Computed values

Within GGA-PBEsol, Sc2Ni3 [Cmce, orthorhombic] is found to have a lowest optical phonon frequency at Γ (imaginary shown as negative) of 47.68 cm^-1.
K2InSbI6 [R3, rhombohedral] was studied in HSE, where its calculated band gap equals 1.37 eV.
Within SevenNet-0 (machine-learned potential), GdAgOSe [P4/nmm, tetragonal] (remark: without LO-TO splitting) is found to have an ω_max(Γ) of 442 cm^-1.
Within evGW0@r²SCAN, SnAsS3 [C2/m, monoclinic] is found to have a calculated minimum direct band gap of 2.270 eV and a median optical transition energy E_med of 4.759 eV.
Within TASK, P4SeO7 [P-1] (at 4 GPa) is found to have a harmonic mean of the directional hole effective masses of 2.179 mₑ.
When RhFe (Pm-3m) is measured, the volume is 13.41 Å³/atom (diffraction). RhFe [I41/amd, tetragonal] was studied in r²SCAN, where its cell volume per atom equals 13.4 Å3/atom.
MnAl2Ga [P63/mmc] (spins up-up-down-down) was studied in r²SCAN, where its net magnetization equals 0.00 Bohr magnetons per atom.
SrIrO3 [Imma, orthorhombic] was studied in BLYP, where its electronic density of states near the Fermi level (within about 0.2 eV) equals 0.752 states/eV per atom.
Within GGA-PBEsol, MnFePtNi [Pmmm] (at 3 GPa) is found to have a length of lattice vector a of 3.625 Å, a lattice parameter b of 3.646 Å, a lattice parameter c of 3.679 Å, a density ρ of 12.45 g cm⁻³, a ⟨dNN⟩ of 2.571 Å and a min. Pt–1NN distance of 2.571 Å.
Within GGA-PBEsol, KBiSTe [R3m] is found to have an E_f of -0.70 eV/atom.
Sn6S5 [C2/m, monoclinic] was studied in GGA-PBEsol, where its density ρ equals 5.599 g cm⁻³, its ⟨dNN⟩ equals 2.698 Å, its length of lattice vector a equals 6.875 Å, its lattice parameter b equals 12.39 Å, its lattice parameter c equals 6.567 Å and its angle β between the conventional lattice vectors a and c equals 112.3 °.
Experiment gives YSi2 (phase not stated) a band gap of 0 eV (metallic, no gap). Within r²SCAN, YSi2 [Cmcm] is found to have a calculated band gap of 0.00 eV.
In the lab, unstrained SrO2 (I4/mmm) shows a volume of 13.76 Å³/atom (diffraction). SrO2 [I4/mmm] (+1% uniaxial strain along [100]) was studied in r²SCAN, where its cell volume per atom equals 14.0 Å3/atom.
Ni5In2 [Cccm, orthorhombic] (biaxially strained by -3% in the (001) plane) was studied in r²SCAN, where its maximum distance from In to its first-shell neighbors equals 2.779 Å and its strain along the (001) plane normal equals 3.649 %.
MgLaScO4 [Aem2] (on the lattice of MgLaLuO4) was studied in r²SCAN, where its electron effective mass equals 1.11 mₑ.
Within SCAN0, Ca2AlCrF10 [P-1, triclinic] (pressurized to 6 GPa) is found to have a net magnetization of 0.21 Bohr magnetons per atom.